{"formula": "Pb2Se3Zn", "sg": "P-3m1", "xc": "PET-MAD-S 1.6 (machine-learned potential)", "volume [Å³/atom]": 25.6}
{"formula": "Ba2O9SrTi3", "sg": "Amm2", "xc": "r²SCAN", "volume [Å³/atom]": 12.6}
{"formula": "Al2AsN", "sg": "P4/mmm", "case": "-1.5% uniaxial strain along [100]", "xc": "PBE+D3(BJ)", "volume [Å³/atom]": 13.4}
{"formula": "AlLa3O6", "sg": "P3m1", "xc": "SevenNet-l3i5 (machine-learned potential)", "volume [Å³/atom]": 14.9}
{"formula": "SSeSn", "sg": "P-3m1", "xc": "PBE+D3(BJ)", "volume [Å³/atom]": 24.0}
{"formula": "CaNb2O6", "sg": "Pbcn", "case": "-0.75% biaxial strain in the (001) plane", "xc": "PET-MAD-S 1.6+D3(BJ) (machine-learned potential)", "volume [Å³/atom]": 12.2, "lab value": "unstrained CaNb2O6 (Pbcn): volume 12.41 Å³/atom (diffraction)"}
{"formula": "O5TaV", "sg": "I4mm", "xc": "PET-MAD-S 1.6+D3(BJ) (machine-learned potential)", "volume [Å³/atom]": 16.8, "lab value": "O5TaV (Pnma): volume 16.19 Å³/atom (diffraction)"}
{"formula": "C2MoSi", "sg": "P63mc", "case": "+2% biaxial strain in the (0001) plane", "xc": "GGA-PBE", "volume [Å³/atom]": 12.1}